BaYSe2F (space group P4/mmm), under biaxial strain of -3% in the (001) plane, other dimensions fixed by DFT (PBEsol) => total (electronic + ionic) dielectric constant 29.6
Ga5P3As2 (space group Cm), at 3 GPa by DFT (PBEsol) => total (electronic + ionic) dielectric constant 13.2
BeO2 (space group Pa-3), -1% (001) biaxial strain by r²SCAN+D3(BJ)-ATM => total (electronic + ionic) dielectric constant 14.4
CsRbPtH2 (space group R3m) by DFT (r2SCAN) => total (electronic + ionic) dielectric constant 5.9
Zr2Pt2GeSn (space group R3m), same cell size and shape as Ti2Pt2GeSn by DFT (PBEsol) => total (electronic + ionic) dielectric constant 19.2
SrCa2As2 (space group P-3m1) by r²SCAN+D3(BJ)-ATM => total (electronic + ionic) dielectric constant 12.8
Li4CuNBr2 (space group Immm) by DFT (PBEsol) (remark: doubtful) => total (electronic + ionic) dielectric constant 9.1
NaAlNH (space group P63mc) by DFT (PBEsol) => total (electronic + ionic) dielectric constant 7.9
CaAl2Te4 (space group I422) by DFT (PBEsol) => total (electronic + ionic) dielectric constant 16.1
Fr3Cs3H2F4 (space group C2/m) by DFT (PBEsol) => total (electronic + ionic) dielectric constant 10.6
SrSeO4 (space group I41/a), -2.25% (001) biaxial strain by DFT (PBEsol) => total (electronic + ionic) dielectric constant 10.1
fergusonite LaNbO4 (space group C2/c), +2.4% biaxial strain in the (001) plane by DFT (r2SCAN) => total (electronic + ionic) dielectric constant 16.7; vs experiment: unstrained LaNbO4 (C2/c): static permittivity = 19.3 (powder, microwave dielectric measurement)